Computed values

Within r2SCAN meta-GGA, a neutral P interstitial in WP (space group P-6m2) (36-atom cell) is found to have a largest shift of a host atom of 0.332 Å.

A freestanding sheet of Sb₄Se₃Te₃ (space group Cm) (2 layers thick) was studied in r2SCAN+rVV10 (remark: doubtful), where its ionization potential equals 5.3 eV.

A neutral F vacancy in Rb2IrF6 (space group P-3m1) (27-atom cell) was studied in DFT (PBE), where its net spin moment of the cell equals 2 μB and its largest spin moment on one atom equals 0.406 μB.

r-BN (space group R3m) was studied in non-SCC DFTB+LJ (tight binding), where its hole mass (harmonic mean over directions) equals 0.960 m_e.

Within PW91, AlInN₂ (110) (space group I-42d) (t_film = 10.0 Å) is found to have an ionization potential of 5.4 eV.

Within HSE06 hybrid DFT, a freestanding sheet of Te₂W is found to have a calculated band gap of 1.6 eV.

HfSi₄Ti (110) (space group F222) (t_film = 8.5 Å) was studied in DFT (PBEsol), where its density of states within about 0.2 eV of the Fermi level equals 0.592 states/eV per atom.

A gallium substitutional on germanium (site 1 of 5) in Ge₅N₈Si (space group Pm) (1 out of 10) was studied in SevenNet-l3i5 (machine-learned potential), where its substitution energy equals 0.7 eV.

Within r2SCAN meta-GGA, marcasite-type FeP₂ (010) (space group Pnnm) (t_film = 14.1 Å) (remark: doubtful) is found to have a mean distance to the nearest neighbour of 2.208 Å, a distance between the film's outermost nuclei of 12.85 Å and a shortest distance between two atoms of 2.130 Å.

Within DFT (PBEsol), a (0001) slab of Ge₂Ta (thickness ≈ 9 Å, Al substituted for the outermost Ge) is found to have a work function of 4.2 eV.

Within rSCAN, AuPd (11-20) (space group R-3m) (t_film = 5.6 Å) (remark: doubtful) is found to have a density of states within about 0.2 eV of the Fermi level of 0.906 states/eV per atom.

Within WC, FeB-type SiTi (001) (t_film = 9.9 Å) is found to have a work function of 3.8 eV.

Within WC, PdPtCu6 (space group Fm-3m) (remark: doubtful: it includes the strain energy of another functional's geometry) is found to have a formation energy of -0.1 eV per atom.

Within DFT (PBE), FeCoNi2B4 (space group Pm) (remark: doubtful: the average over energy may be far from the value at the Fermi level itself, and can even change the other way) is found to have a density of states within about 0.4 eV of the Fermi level of 0.392 states/eV per atom.

Within r2SCAN meta-GGA, a fluorine substitutional on oxygen (next to 1 Hf and 2 Ti) in Hf₃N₄O₆Ti₃ (space group Amm2) (1 out of 18) is found to have a lattice constant a of 10.22 Å, a lattice constant b of 3.948 Å, a lattice constant c of 10.14 Å, a mean distance from the doped site to its 3 nearest neighbours of 2.174 Å and a change in volume per atom of 0.501 %.

Within SevenNet-0 (machine-learned potential), Na₂NbO₆Ta (space group R3) is found to have a shear modulus (Hill average) of 51.44 GPa, a Young's modulus (Hill average) of 133.7 GPa, a highest zone-centre vibration of the computed cell of 899.4 cm⁻¹, an energy of mixing from NaNbO3 and NaTaO3 in the R3c structure of 2.836 meV/atom, a Poisson's ratio (Hill average) of 0.299 and a longitudinal speed of sound in a polycrystal of 5.679 km/s.

Within MACE-MPA-0 (machine-learned potential), Sc6FeSb2 (space group P-62m) is found to have a formation energy of -0.6 eV per atom.

MoReS₈Ta₂ (space group Cm) was studied in PBE+D3(BJ), where its formation energy equals -1.1 eV per atom.

The (111) surface of vacancy-ordered double perovskite Rb2SnBr6 (space group Fm-3m) (6.1 Å film) was studied in DFT (PBEsol), where its surface energy equals 0.1 J/m².

AuCuAl4 (space group I422) was studied in PET-OMAD-S (machine-learned potential), where its shear modulus (Hill average) equals 32.30 GPa, its Young's modulus (Hill average) equals 88.07 GPa, its elastic constant C11 equals 156.3 GPa, its elastic constant C12 equals 82.45 GPa, its elastic constant C13 equals 78.81 GPa and its elastic constant C33 equals 175.0 GPa.

The neutral silicon vacancy (site 1 of 4) in PdPt₃Si₄ (space group Pm) (supercell size: 32 atoms) was studied in DFT (PBE), where its mean outward shift of the defect site's first shell of neighbours equals 0.005 Å and its largest shift of a host atom equals 0.129 Å.

K2TaNbO6 (space group C2) was studied in PBE0@PBE, where its calculated widest gap near the Fermi level equals 4.370 eV and its calculated gap between filled and empty levels equals 4.370 eV. Experiment gives KTa0.5Nb0.5O3 (alloy) a band gap of 3.6 eV.

A neutral carbon interstitial in epsilon-FeSi-type NiSi (Si-rich environment, 32 atoms per supercell) was studied in DFT-LDA (remark: doubtful: it includes the strain energy of another functional's geometry), where its formation energy equals 3.0 eV.

Within DFT (PBE), CoRh (11-20) (space group P-6m2) (t_film = 5.3 Å) is found to have a density of states within about 0.2 eV of the Fermi level of 1.320 states/eV per atom, a spin polarisation near the Fermi level of -54.31 % and a largest spin moment on one atom of 2.080 μB.

GdNiSi (space group P4/nmm) was studied in DFT (PBEsol), where its calculated band gap equals 0.0 eV.

Within DFT (PBE), Sc substituting for Hf in Co2HfSi2 (space group I4/mmm) (under -1.5% of biaxial strain in the (001) plane (on the ordered crystal's own axes), 1 in 5) is found to have a density of states within about 0.4 eV of the Fermi level of 0.537 states/eV per atom.

Within DFT (PBEsol), C substituting for N (site 3 of 4) in Y6ScAlN8 (space group C2/m) (6.25% C) is found to have a lattice constant a of 21.87 Å, a lattice constant b of 3.339 Å, a lattice constant c of 5.893 Å, a mean distance from the doped site to its 6 nearest neighbours of 2.394 Å and a change in volume per atom of 1.244 %.

B1 NZr (001) (t_film = 15.9 Å) was studied in DFT (PBE), where its density of states within about 0.2 eV of the Fermi level equals 0.329 states/eV per atom.

BaS₂ (space group C2/c) was studied in MACE-MPA-0+D3(BJ) (machine-learned potential), where its volume equals 29 Å³ per atom. In the lab, it shows a volume of 29.04 Å³/atom (diffraction).

α-AlNaO₂ (11-20) (t_film = 4.3 Å) was studied in PBEsol+D3(BJ), where its ionization potential equals 4.6 eV.

In2AlGaP3As (space group Amm2) was studied in MACE-MPA-0 (machine-learned potential), where its highest zone-centre vibration of the computed cell equals 391.4 cm⁻¹ and its energy of mixing from In2Ga2P3As and In2Al2P3As in the Amm2 structure equals 6.750 meV/atom.

Ru₂TaV (110) (space group P4/mmm) (t_film = 8.3 Å) was studied in rSCAN (remark: doubtful: it includes the strain energy of another functional's geometry), where its surface energy equals 2.8 J/m².